{"compound": "AlTaO4", "space_group": "P-4m2", "method": "revTPSS", "mean atomic volume [Å³/atom]": 9.9, "experimental value": "AlTaO4 (C2/m): volume 11.73 Å³/atom (diffraction)"}